Calculated properties

Y12Bi3NbO28 [C2/m] by r2SCANh => cell volume per atom 13.6 Å³/atom
CsCl-type ScMg by r²SCAN => B_0 52 GPa
Ti5Si4 [P41212], interstitial Ne by r²SCAN => binding energy (BE) of one additional Ne atom -4.75 eV, effective volume of one added neon atom 15.1 Å³, net spin moment change of the simulation cell after inserting one neon atom 0.00 μB
Ag2Ga2TeSe3 [C2] by HSE06 with spin-orbit coupling => calculated E_gap 1.22 eV
RbFe2P2 [I4/mmm], non-spin-polarized by r²SCAN => volumetric mass density 4.51 g/cm3, atomisation energy per atom 3.76 eV per atom, DOS(E_F) 0.726 per eV per atom
IrIn31Sb32 [P-43m] by r2SCAN+rVV10 => cell volume per atom 34.4 Å³/atom
orthorhombic lithium magnesium nitride by r²SCAN (remark: no self-trapped carrier was found) => energy gain upon hole self-trapping 0.00 eV
Ba24Sr11CaO36 [Pmm2] by r2SCAN0 => magnetic moment 0.00 Bohr magnetons per atom
BaPr2NiO5 [Immm] by r²SCAN => cell volume per atom 15.1 Å³/atom [experimental value: volume = 14.85 Å³/atom (diffraction)]
TiFeGe2 [Pbam], isolated Ga impurity by r²SCAN => Ga solution energy E_sol -0.34 eV, solution enthalpy ΔH_sol of Ga at the solid solubility limit -0.27 eV, relaxation volume of the Ga solute -0.1 Å³
Mg2ZnO3 [P-3m1] by r2SCAN+rVV10 => cell volume per atom 9.4 Å³/atom
SrCa15Cu16O32 [I4/mmm] by r2SCAN+U => volumetric mass density 4.88 g/cm3, energy above the lowest-energy combination of other phases 14 meV per atom
ScTaC2 [R-3m] by r2SCAN+rVV10 => magnetic moment 0.00 Bohr magnetons per atom
RbPrB12Cl [Imm2], non-spin-polarized by r²SCAN => volumetric mass density 3.74 g/cm3, DOS(E_F) 0.263 per eV per atom
Sr2LaSbO6 [P21/c] by HSE => calculated minimum vertical gap between the valence and conduction bands 5.79 eV, calculated E_g (with SOC) 5.58 eV, volumetric mass density 5.89 g/cm3, energy above the lowest-energy combination of other phases -6 meV per atom [experimental value: Sr2LaSbO6 (cubic, Fm-3m): density = 5.91 g/cm³]
TiV2N [I4/mmm], neutral nitrogen-site vacancy by r²SCAN => M_tot(with vacancy) − M_tot(pristine) 1.24 μB